Calculated properties

compound & space group & case & experiment & method & remark & result \\
\hline
B20 RuSi & - & - & band gap 0.26 eV (electrical transport) & PBEsol0 & - & computed smallest valence-to-conduction band gap at the same k-point 1.477 eV \\
KRbH$_2$ & P4/mmm & - & - & DFT-PBEsol & - & static ε$_r$ 12.3 \\
GeTe & P6$_3$mc & - & - & HSE03 & - & computed smallest valence-to-conduction band gap at the same k-point 1.524 eV \\
MgCd3O4 & P3m1 & - & - & r2SCANh & - & computed bandgap energy 1.26 eV \\
CuAu-ordered Ga$_2$PAs & P$\bar{4}$m2 & - & Ga2PAs (alloy, F-43m): band gap 2.0 eV (300 K) & DFT-HSE06 & - & computed bandgap energy 1.72 eV \\
MgAl2S2Se2 & R-3m & -1.6% biaxial strain in the (0001) plane & - & MACE-MPA-0+D3(BJ) (machine-learned potential) & - & ΔE vs. the undeformed cell 4.397 meV atom⁻¹; avg. in-plane stress (+ = tension) -2.036 GPa \\
NaBiO$_2$ & P4mm & - & - & PW91 & - & computed smallest valence-to-conduction band gap at the same k-point 1.511 eV \\
GeSi$_3$ & R3 & - & - & DFT (LDA) & - & computed smallest valence-to-conduction band gap at the same k-point 0.573 eV \\
Cs$_3$BiSbCl$_9$ & P3m1 & - & - & DFT-PBE & - & volume 36.5 Å³/atom \\
CdHfBr$_6$ & R3 & - & - & PET-OMAD-S+D3(BJ) (machine-learned potential) & - & shear modulus (VRH average) 9.81 GPa; Young's modulus (Voigt–Reuss–Hill average) 24.55 GPa; elastic stiffness c11 33.80 GPa; elastic stiffness c12 12.21 GPa; elastic stiffness c13 6.61 GPa; elastic stiffness c33 30.29 GPa \\
NbZrCN & P4/mmm & at 4 GPa & - & DFT-PBE & - & N(E$_F$) 0.341 states/eV per atom; mean Fermi speed 8.092 10⁵ m/s \\
AlNbO$_4$ & P$\bar{4}$m2 & - & - & AM05 & without LO-TO splitting & top zone-centre optical mode 727 cm⁻¹ \\
tetragonal ZrO$_2$ & - & - & volume 11.16 Å³/atom (diffraction) & MS2 & - & volume 11.1 Å³/atom \\
TiAl & P$\bar{6}$m2 & +2% biaxial strain in the (0001) plane & unstrained TiAl (P4/mmm): density 3.91 g/cm³ & DFT-PBE & - & lattice constant a 2.940 Å; c-axis length 4.585 Å; density 3.620 g/cm^3; average nearest-neighbour interatomic distance 2.853 Å; shortest Ti–X distance (X in the first shell) 2.853 Å; maximum first-shell bond length around titanium 2.940 Å \\
LiBiO$_3$ & R$\bar{3}$c & -1% biaxial strain in the (0001) plane & - & DFT-PBE & - & ΔE vs. the undeformed cell 1.732 meV atom⁻¹; avg. in-plane stress (+ = tension) -2.064 GPa \\
cuprite Cu$_2$O & - & +1% biaxial strain in the (111) plane & - & DFT-PBE & - & ΔE vs. the undeformed cell 0.358 meV atom⁻¹; avg. in-plane stress (+ = tension) 0.488 GPa \\